compound; symmetry; case; method; remark; result; expt.
tetragonal GeLa₂Ru₂Si; P4mm, No. 99; -; DFT-r2SCAN; -; "lattice parameter a 4.290 Å; c-axis lattice parameter 7.132 Å"; -
Pt; -; (111) film, about 9 Å thick; DFT-PBEsol; -; near-Fermi-level density of states (DOS, window half-width ≈ 0.2 eV) 1.873 states/eV per atom; -
trigonal Pt₂Se₃Te; P3m1, No. 156; neutral tellurium antisite on the platinum site (site 4 of 4), 36-atom supercell; r²SCAN+D3(BJ); doubtful: the average over energy may be far from the value at the Fermi level itself, and can even change the other way; near-Fermi-level density of states (DOS, window half-width ≈ 0.4 eV) 0.306 states/eV per atom; -
Mg4IrRh3; R-3m; (10-10) surface, 3.8 Å film; optB88-vdW; -; electron work function 3.27 eV; -
ZrS2; Fd-3m; (001) surface, 7.7 Å film; MS-B86bl; -; VBM depth below vacuum 5.74 eV; ZrS2 (P-3m1): ionisation energy 6.9 eV (single crystal, (001) face, photoemission threshold)
tetragonal barium bismuth selenide (Ba₈Bi₅Se); I4̄, No. 82; neutral bismuth vacancy (site 1 of 2), 28-atom supercell; N12; -; near-Fermi-level density of states (DOS, window half-width ≈ 0.4 eV) 0.162 states/eV per atom; -
hexagonal barium gold tin arsenide (Ba₂Au₂SnAs); P6̄m2, No. 187; (112̄0) slab, t_film = 6.9 Å; DFT-r2SCAN; -; computed band gap 0.00 eV; -
orthorhombic niobium silicide (Nb₅Si₃); Fmmm, No. 69; strontium substitutional on niobium (site 1 of 3), 1/20 substitution; DFT-HSE06; -; near-Fermi-level density of states (DOS, window half-width ≈ 0.4 eV) 0.305 states/eV per atom; -
Zr6FeGa2; P-62m; Pb substituting for Ga, 1 in 6; DFT-HSE06; -; near-Fermi-level density of states (DOS, window half-width ≈ 0.4 eV) 0.789 states/eV per atom; -
Pb7STe6; P-1; neutral Pb vacancy (site 1 of 4), 28-atom cell, from the pure elements; DFT-r2SCAN; -; ΔE_f 2.27 eV; -
L12 Fe₃Ga; -; silver substitutional on iron, 1/24 substitution; MACE-MPA-0 (machine-learned potential); -; substitutional energy 1.12 eV; -
tetragonal MgSc₅Zn₄ intermetallic; P4/mmm, No. 123; tantalum substitutional on scandium (site 3 of 3), 1/20 substitution; SevenNet-l3i5 (machine-learned potential); -; substitutional energy 1.37 eV; -
monoclinic AsGaIn₂P₂; Cm, No. 8; -; HISS; -; "computed maximum bandgap in the neighbourhood of the Fermi energy 1.685 eV; computed energy gap between occupied and unoccupied states 1.685 eV"; -
trigonal AsGa₂P; P3m1, No. 156; selenium substitutional on phosphorus (site 1 of 2), 1/8 substitution; DFT (LDA); -; "computed maximum bandgap in the neighbourhood of the Fermi energy 0.371 eV; computed energy gap between occupied and unoccupied states 0.000 eV"; undoped AsGa2P (alloy, F-43m): band gap 2.0 eV (300 K)
CaRh2Al2; P4/nmm; neutral Rh vacancy (5-fold site), 30-atom cell; MGGAC; -; near-Fermi-level density of states (DOS, window half-width ≈ 0.4 eV) 0.377 states/eV per atom; -
trigonal manganese aluminum oxide (Mn₂AlO₆); P3̄1m, No. 162; (101̄0) slab, t_film = 12.2 Å; DFT-HSE06; -; net magnetic moment μ 0.56 μB/atom; -
orthorhombic FeMnNi₃Pd₂Pt; Pmmm, No. 47; -; PET-OMat-S (machine-learned potential); -; volume 13.1 Å^3/atom; -
monoclinic tantalum ruthenium selenide (Ta₃RuSe₈); Cm, No. 8; -; DFT-HSE06; -; near-Fermi-level density of states (DOS, window half-width ≈ 0.4 eV) 0.344 states/eV per atom; -
tetragonal hafnium cobalt silicide (HfCoSi); I4/mmm, No. 139; (100) slab, t_film = 9.2 Å; DFT-HSE06; -; electron work function 4.13 eV; -
tetragonal hafnium molybdenum nitride (HfMoN); P4/nmm, No. 129; selenium substitutional on nitrogen, 1/8 substitution; optB88-vdW; -; near-Fermi-level density of states (DOS, window half-width ≈ 0.4 eV) 0.392 states/eV per atom; -
tetragonal Pd₃CuIn₂ intermetallic; P4/mmm, No. 123; -; PET-OMat-S (machine-learned potential); -; heat of formation -0.40 eV per atom; -
orthorhombic C₂OZr₆; Pnnm, No. 58; (010) slab, t_film = 8.5 Å; DFT-r2SCAN; -; near-Fermi-level density of states (DOS, window half-width ≈ 0.2 eV) 0.904 states/eV per atom; -
RbMgBi; P4/nmm; neutral Mg vacancy, 24-atom cell, from the pure elements; DFT-r2SCAN; -; ΔE_f 2.28 eV; -
CsMnBiCl6; P312; (11-20) surface, 10.2 Å film; DFT-HSE06; -; largest on-site spin moment 4.589 Bohr magnetons; -
tetragonal La₂Pd₃CuAl₄ intermetallic; P4̄m2, No. 115; -; DFT-PBEsol; -; near-Fermi-level density of states (DOS, window half-width ≈ 0.4 eV) 0.730 states/eV per atom; -
triclinic ClIRb; P1̄, No. 2; (100) slab, t_film = 18.3 Å; DFT-HSE06; -; CBM depth below vacuum 3.09 eV; -
BeZnS2; Pmn21; (010) surface, 21.7 Å film; WC; doubtful: it includes the strain energy of another functional's geometry; surface formation energy 0.59 J m⁻²; -
PdAu2Sn2Sb2; C2/m; (110) surface, 3.9 Å film; DFT-PBEsol; -; electron work function 4.37 eV; -
tetragonal MgScHf intermetallic; P4/nmm, No. 129; -; DFT-HSE06; -; near-Fermi-level density of states (DOS, window half-width ≈ 0.2 eV) 0.622 states/eV per atom; -
rhombohedral La₄STe₃; R3̄m, No. 166; (112̄0) slab, t_film = 10.9 Å; N12; -; electron work function 2.35 eV; -
orthorhombic FePd₂Ni₅ intermetallic; Pbam, No. 55; -; DFT-HSE06; doubtful: the cells may be in different spin or electronic states, so their differences needn't come from the stated change; "near-Fermi-level density of states (DOS, window half-width ≈ 0.4 eV) 0.331 states/eV per atom; degree of spin polarisation around E_F -44.22 %"; -
AgS2; Pa-3; (001) surface, 12.2 Å film; DFT-HSE06; -; computed band gap 0.00 eV; -